Formula  Space group  Case  measured  Functional  Remark  Result
Ga₅Al₃As₄Sb₄  Cm  Va_As (q = 0) defect (site 2 of 4), 32-atom cell, from the pure elements  -  r2SCAN+D4  doubtful  E_form 3.49 eV
La₂Pt₃InGe₄  P4̄m2  -  -  GGA-PBEsol  -  N(E) within ~0.4 eV of E_F 0.334 states/eV per atom
Ti₆RuAlC₄  P6̄m2  Va_Ti (q = 0) defect (site 3 of 3), 48-atom cell, from the pure elements  -  SOGGA11  doubtful: it includes the strain energy of another functional's geometry  E_form 8.06 eV
Al₂SiS  I4̄2d  -  -  LDA  -  ΔE_f -0.40 eV/atom
4H-ZnS  P6₃mc  -  ZnS (phase not stated): electron mass = 0.28 m_e (at Γ)  GGA-PBEsol  -  electron effective mass 0.17 m_e
Hf₆Zr₂C₄N  C2/m  -  -  r²SCAN  doubtful: the average over energy may be far from the value at the Fermi level itself, and can even change the other way  N(E) within ~0.4 eV of E_F 0.337 states/eV per atom
Mg₁₄InBi  P4/mmm  Bi_Mg (q = 0) defect (site 3 of 5), 32-atom cell, from the pure elements  -  GGA-PBEsol  -  E_form 0.13 eV
Al₂Ge₂O₇  C2/c  (0 0 1) surface, 9.1 Å film  -  r²SCAN  -  surface energy per unit area 1.38 J m-2
ordered Ta₀.₅Nb₀.₅Al  P4/mmm  Va_Nb (q = 0) defect, 32-atom cell  -  GGA-PBEsol  -  N(E) within ~0.4 eV of E_F 0.498 states/eV per atom
NiMoO₄  Cmcm  (1 1 0) surface, 9.4 Å film  bulk NiMoO4 (C2/m): optical gap = 2.81 eV (powder, UV-Vis diffuse reflectance)  PBEsol+DMFT  -  calculated band gap E_g 0.51 eV
Tl2Cu2SnSe4  Fmm2  neutral Tl-on-Sn antisite, 36-atom cell, from the pure elements  -  MACE-MPA-0 (machine-learned potential)  -  E_form 0.64 eV
TaRh  P4/mmm  (101) surface, 9.1 Å film  bulk TaRh (phase not stated): band gap = 0 eV (a metal, no gap)  HISS+SOC  -  calculated band gap E_g 0.00 eV
NaCuHf₂Se₅  P2₁/m  Mg_Cu defect, 1 in 4  -  optB88-vdW  doubtful: it includes the strain energy of another functional's geometry  substitution energy -0.48 eV
KTlSe₃  Cmc2₁  -  -  GGA-PBEsol  without LO-TO splitting  highest phonon wavenumber at q = 0 (without LO–TO splitting) 226 cm⁻¹
Sc₆RhAs₂  P6̄2m  -  -  optB86b-vdW  doubtful: it includes the strain energy of another functional's geometry  ΔE_f -0.89 eV/atom
B2 CoSi  -  W_Co defect, 12.5% W  -  PBEsol+DMFT  -  largest long-lived d-shell local moment in the paramagnetic state 0.250 Bohr magnetons; largest equal-time local magnetic moment of any d shell 1.330 Bohr magnetons
Cu₂GeS₃  Cmc2₁  (0 1 0) surface, 9.6 Å film  bulk Cu2GeS3 (Cc): band gap = 1.65 eV (powder, 295 K, quantum-efficiency edge)  HSE06  -  calculated band gap E_g 1.84 eV
La2PtAl6Si4  R-3m  Ga substituting for Si (site 1 of 2), 1 in 16  -  r²SCAN  -  N(E) within ~0.4 eV of E_F 0.255 states/eV per atom
Fr₂AsOF₅  I4mm  (1 0 0) surface, 9.5 Å film  -  r²SCAN  doubtful: the cell isn't fully relaxed  CBM depth below vacuum 2.16 eV
In₃Ga₂P₂As₃  Cm  (0 1 0) surface, 8.2 Å film  -  HSE06  -  calculated band gap E_g 1.80 eV
Ti₂NbSb  -  (110) slab, about 10 Å thick (on the ordered crystal's own axes), with P for the outermost Sb  -  r²SCAN  -  N(E) within ~0.2 eV of E_F 0.959 states/eV per atom
ordered CdSe₀.₂₅Te₀.₇₅  Pc  Va_Te (q = 0) defect (site 2 of 3), 32-atom cell, from the pure elements  -  r²SCAN  doubtful: it includes the strain energy of another functional's geometry  E_form 2.41 eV
Co₂LiGe  P4/mmm  -  -  PBEsol+DMFT  -  calculated band gap E_g 0.00 eV
inverse spinel Co₂TiO₄  Imma  Ti_Co (q = 0) defect (6-fold site), 28-atom cell  -  PBEsol+DMFT  not the ground state  largest long-lived d-shell local moment in the paramagnetic state 2.872 Bohr magnetons; largest equal-time local magnetic moment of any d shell 2.904 Bohr magnetons
YInSe₃  R3̄  Va_In (q = 0) defect, 30-atom cell  -  LDA  doubtful: the moment doesn't fit the electron count, so bands are partly filled on this k-mesh  net spin magnetisation per cell 2.015 Bohr magnetons; largest single-site spin moment (m_max) 0.293 Bohr magnetons
Sr2PdZnAl6  R-3  In substituting for Al, 1 in 24  -  r2SCAN+SOC  -  N(E) within ~0.4 eV of E_F 0.260 states/eV per atom
WPd₂  Immm  (1 0 0) surface, 4.1 Å film  -  rMS-RPBEl  doubtful: it includes the strain energy of another functional's geometry  surface energy per unit area 2.44 J m-2
CaOBr  C2/m  free-standing 2D crystal, 2 layers  -  mBEEF  -  valence band maximum below the vacuum level 8.12 eV
Ti₂Ir₂NiCuGa₂  P4̄m2  Ti_Cu (q = 0) defect, 32-atom cell, from the pure elements  -  GAM  doubtful: it includes the strain energy of another functional's geometry  E_form -0.49 eV
MgZnO2  Pna21  -  MgZnO2 (alloy, P63mc): band gap = 4.5 eV (film)  HSE06  -  calculated E_g (direct) 3.878 eV
NaLi2Sb  Fm-3m  (110) surface, 7.2 Å film  -  r²SCAN  -  calculated band gap E_g 0.81 eV
ZrB₁₂  Fm3̄m  (0 0 1) surface, 3.7 Å film  -  MVS  -  workfunction 6.24 eV